DFT results

| crystal | space group | observed | functional | result |
|---|---|---|---|---|
| Sr3In2O6 | I4/mmm | - | HSE06 | theoretical smallest direct gap 3.22 eV; ρ 5.66 g/cc; energy above the convex hull of competing phases 74 meV per atom |
| TiCrO₂N | Cc | - | HSE06 | theoretical smallest direct gap 3.25 eV |
| SnAu₂ZnS₄ | C2/m | - | HSE06 | theoretical smallest direct gap 1.36 eV |
| Ba2ZnTeO6 | R-3m | band gap = 3.52 eV (12-layer polytype, powder, UV-visible absorption) | HSE06 | theoretical smallest direct gap 3.98 eV; theoretical band-gap energy (incl. SOC) 3.94 eV |
| Sn₆Ge | P4₂/ncm | - | HSE06 | theoretical smallest direct gap 0.48 eV |
| polonium dioxide | Pbca | - | HSE06 | theoretical smallest direct gap 3.51 eV; theoretical band-gap energy (incl. SOC) 2.81 eV |
| copper chromium disulfide | P6₃mc | CuCrS2 (R3m): smallest direct gap = 1.21 eV (nanostructure, UV-vis-NIR absorption) | HSE06 | theoretical smallest direct gap 2.19 eV |
| BeSiP₂ | Pna2₁ | - | r2SCAN | theoretical smallest direct gap 1.73 eV |
| N₂S₄O₂ | P1̄ | - | HSE06 | theoretical smallest direct gap 3.28 eV |
| half-Heusler HfIrSb | F-43m | - | r2SCAN+rVV10 | theoretical smallest direct gap 1.40 eV |
| Ga₆LiSi | R3̄m | - | r2SCAN | theoretical smallest direct gap 0.74 eV |
| BeCs₂GeTe₄ | Cc | - | HSE06 | theoretical smallest direct gap 1.05 eV; theoretical band-gap energy (incl. SOC) 0.94 eV |
| alpha-magnesium chloride | - | band gap = 9.2 eV | HSE06 | theoretical smallest direct gap 6.97 eV |
| MoZr₆Cl₁₂ | R3̄ | - | HSE06 | theoretical smallest direct gap 1.38 eV |
| Tl2GeTe3 | P21/c | - | HSE06 | theoretical smallest direct gap 0.81 eV |
| tI-Sn₅ZnNa₂ | - | - | HSE06 | theoretical smallest direct gap 0.83 eV |